DFT results

Q: What does r2SCAN, Reuss's bound at 300 K give for bismuth orthophosphate (P2_13, No. 198)?
A: The r2SCAN Reuss-averaged bulk modulus at 300 K is 49.2 GPa.
When BiPO4 (P21/c) is measured, the bulk modulus is 117 GPa (high-pressure powder X-ray diffraction).

Task: estimate the r2SCAN result for RbNaZn2Se3 (Pccn, No. 56) (spin polarization neglected).
Answer: density 4.33 g/cm3 and cohesive energy 2.84 eV/atom

Q: What does r2SCAN give for YZr5O9Se2F (Pmm2)?
A: The density is 5.94 g/cm3, the energy above the lowest-energy combination of other phases is 96 meV per atom and the cohesive energy is 6.94 eV/atom.

Task: estimate the r2SCAN result for Ag2GaAlO4 (P-3m1, No. 164).
Answer: net magnetization 0.00 μ_B/atom

Q: What does r2SCAN give for SrIn2GeO6 (Cmc21)?
A: The calculated minimum direct energy gap is 2.09 eV.

Task: estimate the r2SCAN+rVV10 result for Zn3InBi3 (P-1).
Answer: density 8.74 g/cm3, energy above the lowest-energy combination of other phases 31 meV per atom, cohesive energy 2.17 eV/atom and total DOS at the Fermi energy 0.21 per eV per atom

Task: estimate the r2SCAN result for VCr3Ni3 (P2_1/m, No. 11).
Answer: average volume per atom 11.8 Å^3/atom

Task: estimate the r2SCAN result for Cu6In (P3m1, No. 156).
Answer: average volume per atom 13.1 Å^3/atom

Task: estimate the the relaxation of a second structure type (r2SCAN) result for NaSrP (Pnma, No. 62).
Answer: ΔEg^DFT (initial phase → half-Heusler) 0.14 eV and volume difference of the half-Heusler phase relative to the original structure 14.2 %

Task: estimate the r2SCAN+DMFT at 600 K with U = 6.9 eV, J = 0.87 eV and a fixed double counting result for Ta4Nb2Mn7 (R-3m, No. 166) (u: 6.9, j: 0.87, double counting: fixed, bands: r2scan, kelvin: 600).
Answer: spectral weight on magnetic ions normalised to the total at the poorer edge of the DMFT energy gap, assigned 0 if there is no gap or a broad band sets it 0.00 %

Q: What does r2SCAN+rVV10 give for La2Ni2Se5 (P2_1/c, No. 14)?
A: The calculated minimum direct energy gap is 0.26 eV.

Task: estimate the r2SCAN result for AsF5 (P63/mmc).
Answer: net magnetization 0.00 μ_B/atom

Task: estimate the r2SCAN result for the (112) Li2CuNbS4 surface (I-4, No. 82).
Answer: specific surface energy 0.37 J/m^2

Task: estimate the r2SCAN result for the (110) Nb12Mn3Sn surface (Fm-3, No. 202).
Answer: specific surface energy 2.55 J/m^2

Q: What does r2SCAN give for TlMgGaF6 (Imma, No. 74)?
A: The density is 5.21 g/cm3, the energy above the lowest-energy combination of other phases is 0 meV per atom and the cohesive energy is 4.36 eV/atom.

Task: estimate the r2SCAN+rVV10 result for the (10-17) TlInO4H2 surface (R-3m, No. 166).
Answer: specific surface energy 0.75 J/m^2